DFT results

With PBE0, we obtain for LaPdBi (F-43m) a formation enthalpy of -1.26 eV atom⁻¹.
Calculations on C15 cerium dialuminide with optB88-vdW yield an a of 7.972 Å. Experiment gives it a = 8.055 Å (cubic Laves, 298 K, X-ray diffraction).
Calculations on zinc-blende indium phosphide with optB86b-vdW yield a calculated min. direct gap of 0.47 eV. Experimentally, InP (F-43m) has a band gap of 1.35 eV (300 K).
Calculations on rock-salt RbF (Fm-3m) with PBEsol yield an a of 5.611 Å. As measured, it has a = 5.651 Å (rock-salt).
With r2SCANh, we obtain for 1T-platinum disulfide a calculated min. direct gap of 2.04 eV.
With HSE06, we obtain for scheelite calcium tungstate (using the r²SCAN-relaxed structure) a calculated band-gap energy of 5.69 eV.
Calculations on Pb5S2I6 (C2/m) with r2SCAN0 yield a formation enthalpy of -0.77 eV atom⁻¹.
With r2SCAN, we obtain for hexagonal CrH (P63/mmc) an a of 2.814 Å and a cell length c of 4.538 Å. As measured, it has a = 2.719, c = 4.433 Å (powder, 8 K, neutron diffraction).
Calculations on cubic Laves phase GdAl<sub>2</sub> with RPBE yield a stiffness matrix element C33 of 154 GPa, a stiffness matrix element C44 of 55.2 GPa and a stiffness matrix element C66 of 55.2 GPa. As measured, it has a C44 of 64.61 GPa (4 K, measured elastic constants).
Calculations on PrAlO3 (R-3c) with RPBE yield an a of 5.448 Å and a cell length c of 13.197 Å. Experiment gives it a = 5.334, c = 12.97 Å.
Calculations on skutterudite CeOs<sub>4</sub>P<sub>12</sub> with rev-vdW-DF2 yield an a of 8.106 Å. In the lab, CeOs4P12 (Im-3) shows a = 8.063 Å (filled skutterudite, LaFe4P12 type).
Calculations on montebrasite (LiAl(PO<sub>4</sub>)(OH)) with HSEsol yield a cell volume per atom of 8.8 Å3/atom. When it is measured, the volume is 8.90 Å³/atom (diffraction).
With PBE0, we obtain for magnesium silicide (Fm-3m, no. 225) a calculated band-gap energy of 1.17 eV. As measured, it has a band gap of 0.77 eV (cubic).
With QSGW, we obtain for cotunnite (PbCl2) (Pnma) (on the r2SCAN+rVV10 structure) a calculated min. direct gap of 6.59 eV. Experiment gives it a band gap of 4.86 eV (orthorhombic, 5 K, from n=1 and n=2 excitons, assumed hydrogenic, exciton series).
With B3LYP, we obtain for Rb<sub>4</sub>Ge(P<sub>2</sub>Se<sub>6</sub>)<sub>2</sub> (Pca2<sub>1</sub>, no. 29) (remark: it relaxed far from the starting structure) a formation enthalpy of -0.63 eV atom⁻¹.
With revPBE, we obtain for CsCl-type iron monoaluminide a formation enthalpy of -0.29 eV atom⁻¹. In experiments on it, the formation enthalpy is -51.04 kJ/mol (298 K).
Calculations on TmIn3 (Pm-3m) with MACE-MPA-0 (a learned potential that was trained on PBE), at its own relaxed structure and not DFT's yield a cell volume per atom of 24.7 Å3/atom. As measured, TmIn3 (Pm-3m) has a volume of 23.53 Å³/atom (diffraction).
Calculations on Zr<sub>5</sub>Sn<sub>3</sub> (P6<sub>3</sub>/mcm, no. 193) with PBE yield a formation enthalpy of -0.57 eV atom⁻¹. In the lab, it shows a formation enthalpy of -569.6 kJ/mol (direct synthesis calorimetry).
Calculations on Heusler Ru<sub>2</sub>MnGa (Fm-3m, no. 225) with HSE06 (remark: in its own antiferromagnetic order) yield a magnetic moment per atom of 0.00 μ_B/atom.
Calculations on alpha-TeO2 (P41212) (on the r2SCAN structure) with PBE0 yield a calculated min. direct gap of 4.94 eV. Measurements on TeO2 (P41212) find a smallest direct gap of 3.79 eV (alpha-TeO2 (paratellurite), powder, diffuse reflectance spectroscopy).
With r2SCAN+D4, we obtain for manganese germanium diphosphide chalcopyrite a formation enthalpy of -0.28 eV atom⁻¹.
With r2SCAN, we obtain for lime (calcium oxide) a cell volume per atom of 13.8 Å3/atom. In the lab, it shows a volume of 13.97 Å³/atom (293 K, diffraction).
With RPBE, we obtain for GdRh2Si2 (I4/mmm) an a of 4.098 Å and a cell length c of 10.124 Å. In experiments on GdRh2Si2 (I4/mmm), a = 4.042, c = 9.986 Å (ThCr2Si2-type tetragonal, powder X-ray diffraction).
With HSE06, we obtain for rock-salt sodium fluoride (Fm-3m, no. 225) a Debye temp. of 485 K. Experimentally, NaF (Fm-3m) has a Debye temperature of 492 K (NaCl structure, 298 K, from elastic constants).